Calculations on PdF₄ (space group Fdd2, no. 43) with DFT (r2SCAN) (remark: without LO-TO splitting) yield a highest-frequency Γ mode without LO–TO splitting of 669 cm⁻¹.

Calculations on ZnMn2O4 (space group I41/amd) with r2SCAN+U (remark: without LO-TO splitting) yield a highest-frequency Γ mode without LO–TO splitting of 670 cm⁻¹. Measurements on it find a highest zone-centre phonon of 679 cm⁻¹ (tetragonal spinel, ceramic, 300 K, micro-Raman scattering).

Calculations on AgPd(BF4)F2 (space group P1) with DFT (r2SCAN) (remark: without LO-TO splitting) yield a highest-frequency Γ mode without LO–TO splitting of 1131 cm⁻¹.

With DFT (r2SCAN), we obtain for orthorhombic PbHfO₃ (space group Pbam, no. 55) (remark: without LO-TO splitting) a highest-frequency Γ mode without LO–TO splitting of 800 cm⁻¹.

Calculations on NiAlS₂ (space group I2₁2₁2₁, no. 24) with DFT (r2SCAN) (remark: without LO-TO splitting) yield a highest-frequency Γ mode without LO–TO splitting of 450 cm⁻¹.

With r2SCAN+U, we obtain for Ba₄FeRuO₈ (space group Cmmm, no. 65) (remark: without LO-TO splitting) a highest-frequency Γ mode without LO–TO splitting of 685 cm⁻¹.

With DFT (r2SCAN), we obtain for CsSb₂F₇ (space group C2/c, no. 15) (remark: has imaginary modes; without LO-TO splitting) a highest-frequency Γ mode without LO–TO splitting of 584 cm⁻¹.

Calculations on CaMnSi₂O₆ (space group C2/c, no. 15) with r2SCAN+U (remark: without LO-TO splitting) yield a highest-frequency Γ mode without LO–TO splitting of 1056 cm⁻¹.

With DFT (r2SCAN), we obtain for Mg3N2 (space group Ia-3) (remark: without LO-TO splitting) a highest-frequency Γ mode without LO–TO splitting of 626 cm⁻¹.

With r2SCAN+rVV10, we obtain for Sn4S5 (space group I4/m) (remark: without LO-TO splitting) a highest-frequency Γ mode without LO–TO splitting of 205 cm⁻¹.

Calculations on BaTe2 (space group I4/mcm) with r2SCAN+rVV10 (remark: without LO-TO splitting) yield a highest-frequency Γ mode without LO–TO splitting of 181 cm⁻¹.

Calculations on Na₂W₂O₇ (space group Cmc2₁, no. 36) with DFT (r2SCAN) (remark: without LO-TO splitting) yield a highest-frequency Γ mode without LO–TO splitting of 971 cm⁻¹.

Calculations on tetradymite (Bi₁₄Te₁₃S₈) with r2SCAN+rVV10 (remark: without LO-TO splitting) yield a highest-frequency Γ mode without LO–TO splitting of 228 cm⁻¹.

Calculations on CsAl(SO₄)₂ (space group P3̄m1, no. 164) with DFT (r2SCAN) (remark: has imaginary modes; without LO-TO splitting) yield a highest-frequency Γ mode without LO–TO splitting of 1305 cm⁻¹.

With r2SCAN+U, we obtain for MgTaV₂O₆ (space group P1, no. 1) (remark: without LO-TO splitting) a highest-frequency Γ mode without LO–TO splitting of 706 cm⁻¹.

Calculations on YAsS (space group Pnma) with DFT (r2SCAN) (remark: without LO-TO splitting) yield a highest-frequency Γ mode without LO–TO splitting of 281 cm⁻¹.

Calculations on Cu₄SnP₁₀ (space group R3m, no. 160) with DFT (r2SCAN) (remark: without LO-TO splitting) yield a highest-frequency Γ mode without LO–TO splitting of 494 cm⁻¹.

Calculations on BaSi(PO4)2 (space group C2/m) with DFT (r2SCAN) (remark: without LO-TO splitting) yield a highest-frequency Γ mode without LO–TO splitting of 1214 cm⁻¹.

Calculations on Na₃PaF₈ (space group I4/mmm, no. 139) with DFT (r2SCAN) (remark: without LO-TO splitting) yield a highest-frequency Γ mode without LO–TO splitting of 542 cm⁻¹.

Calculations on Ag2Zr(BO3)2 (space group C2/m) with DFT (r2SCAN) (remark: has imaginary modes; without LO-TO splitting) yield a highest-frequency Γ mode without LO–TO splitting of 1274 cm⁻¹.

Calculations on NaSc(BH4)4 (space group Cmcm) with DFT (r2SCAN) (remark: has imaginary modes; without LO-TO splitting) yield a highest-frequency Γ mode without LO–TO splitting of 2593 cm⁻¹.

Calculations on SrZrTeO₆ (space group P3̄1c, no. 163) with DFT (r2SCAN) (remark: without LO-TO splitting) yield a highest-frequency Γ mode without LO–TO splitting of 689 cm⁻¹.

Calculations on MnBPO (space group Pmc21) with DFT (r2SCAN) (remark: has imaginary modes; without LO-TO splitting) yield a highest-frequency Γ mode without LO–TO splitting of 938 cm⁻¹.

With r2SCAN+rVV10, we obtain for AlSe (space group P6₃/mmc, no. 194) (remark: without LO-TO splitting) a highest-frequency Γ mode without LO–TO splitting of 461 cm⁻¹.